Simulation summary

Ba2Cr3As2O2 [I4/mmm] was studied in DFT-r2SCAN, where its highest phonon frequency ω_max equals 585 1/cm, its DOS-weighted average phonon frequency ωav equals 197 1/cm, its ΘD from the first moment of the phonon DOS equals 378 K, its largest phonon DOS gap equals 9 1/cm, its zero-point energy equals 36.7 meV atom⁻¹ and its specific heat cv at 298 K equals 0.334 J/g·K. Within DFT-r2SCAN, RbBaPO4 (rubidium barium orthophosphate) [Pnma] is found to have a formation energy relative to the convex hull of 0.0 meV atom⁻¹, a cohesion energy of 5.39 eV per atom and a ρ of 4.66 g cm⁻³. Within DFT-r2SCAN, Li4NCl [R-3m] (remark: without LO-TO splitting) is found to have a maximum zone-center phonon frequency (no LO-TO splitting) of 626 1/cm. Within DFT-r2SCAN, CaB2S4 [Pbcn] is found to have a highest phonon frequency ω_max of 1003 1/cm, a DOS-weighted average phonon frequency ωav of 351 1/cm, a ΘD from the first moment of the phonon DOS of 673 K, a largest phonon DOS gap of 283 1/cm, a zero-point energy of 65.3 meV atom⁻¹ and a specific heat cv at 298 K of 0.704 J/g·K. Within DFT-r2SCAN, β-cuprous thiocyanate [P63mc] is found to have a Fröhlich coupling constant α for electrons of 1.07, an e⁻ polaron binding energy of 19 meV, a polaron mass for electrons of 0.94 m_0, a valence-band Fröhlich constant of 0.935, an Eb (hole polaron) of 17 meV and a polaronic hole mass of 1.2 m_0. anti-Ruddlesden–Popper Ca4Bi2O was studied in HSE06 + SOC, where its intrinsic charge-carrier density (ni, 600 K) equals 3.4e+15 per cm³ and its intrinsic charge-carrier density (ni, 900 K) equals 1.2e+17 per cm³. Holes in cubic perovskite lead titanium oxide was studied in HSE06 + SOC, where its Seebeck coefficient at 600 K and a carrier concentration of 1e+18 cm⁻³ equals 588 μV K⁻¹, its Seebeck coefficient at 600 K and a carrier concentration of 1e+19 cm⁻³ equals 391 μV K⁻¹, its Seebeck coefficient at 600 K and a carrier concentration of 1e+20 cm⁻³ equals 202 μV K⁻¹ and its Seebeck coefficient at 600 K and a carrier concentration of 1e+21 cm⁻³ equals 67 μV K⁻¹. NiTeO4 [P21/c] was studied in r²SCAN+U, where its Ni RMS displacement per axis at 298 K equals 0.065 Å, its Te RMS displacement per axis at 298 K equals 0.050 Å and its O RMS displacement per axis at 298 K equals 0.074 Å. When TeO2 (alpha-TeO2 (paratellurite), P41212) is measured, the smallest direct gap is 3.79 eV (powder, diffuse reflectance spectroscopy). When TeO2 (α, P41212) is measured, the optical gap is 3.75 eV. TeO2 (tellurium(IV) oxide) [Pmc21] was studied in r²SCAN+rVV10, where its computed minimum direct energy gap equals 3.51 eV and its computed band gap including spin-orbit coupling equals 3.45 eV. Holes in Hg2BeTe3 [Cmc21] was studied in HSE06 + SOC, where its Seebeck coefficient at 900 K and a carrier concentration of 1e+18 cm⁻³ equals 559 μV K⁻¹, its Seebeck coefficient at 900 K and a carrier concentration of 1e+19 cm⁻³ equals 372 μV K⁻¹, its Seebeck coefficient at 900 K and a carrier concentration of 1e+20 cm⁻³ equals 197 μV K⁻¹ and its Seebeck coefficient at 900 K and a carrier concentration of 1e+21 cm⁻³ equals 64 μV K⁻¹. Na3BS3 [C2/c] was studied in DFT-r2SCAN, where its ν of the strongest IR band equals 797 1/cm, its maximum IR mode intensity equals 746 km/mol, its ΣI_IR equals 2283 km/mol and its highest LO frequency of the IR-active modes equals 842 1/cm. Within DFT-r2SCAN, perovskite-type YRh3B is found to have a highest phonon frequency ω_max of 640 1/cm, a DOS-weighted average phonon frequency ωav of 233 1/cm, a ΘD from the first moment of the phonon DOS of 447 K, a largest phonon DOS gap of 240 1/cm, a zero-point energy of 43.4 meV atom⁻¹ and a specific heat cv at 298 K of 0.267 J/g·K.